Within r2SCAN, Ba3O8SrZr2 (Amm2) is found to have a cell volume per atom of 16.6 Å³/atom.
Within MACE-MPA-0 (machine-learned potential), Ba3O6Sc2 (I4/mmm) is found to have a cell volume per atom of 17.3 Å³/atom.
Bi2CoHf6 (P-62m) was studied in PET-OMAD-S (machine-learned potential), where its cell volume per atom equals 20.8 Å³/atom.
ferroelectric LiO3Ta ((11-20)-plane biaxial strain: +1.2%) was studied in PET-OMAD-S+D3(BJ) (machine-learned potential), where its cell volume per atom equals 10.4 Å³/atom. Measurements on unstrained LiO3Ta (R3c) find a volume of 10.56 Å³/atom (diffraction).
Si4TiW2Zr (Pm) was studied in MACE-MPA-0 (machine-learned potential) (remark: doubtful: it relaxed to a cell whose proportions differ from the given one's by over 8%), where its cell volume per atom equals 15.0 Å³/atom.
Pb2W (P6222) was studied in PBEsol, where its cell volume per atom equals 21.7 Å³/atom.
rock-salt CdS ((001)-plane biaxial strain: +4.5%) was studied in WC, where its cell volume per atom equals 20.8 Å³/atom. Experimentally, unstrained CdS (F-43m) has a volume of 24.81 Å³/atom (diffraction).
Within r2SCAN, MgSnAs2 (P3m1) is found to have a cell volume per atom of 27.7 Å³/atom.
Pt3SSe7Ti (P3m1) was studied in PBE+D3(BJ), where its cell volume per atom equals 20.1 Å³/atom.
CuAu-ordered AlGaAs2 (P-4m2) was studied in r2SCAN+D4, where its cell volume per atom equals 22.6 Å³/atom.
Within PBE, Ta2VOs (Fm-3m) is found to have a cell volume per atom of 15.9 Å³/atom.
Within GFN1-xTB (tight binding), AlAsGaP (Cm) ([100] axis strained uniaxially by +3%) is found to have a cell volume per atom of 22.6 Å³/atom.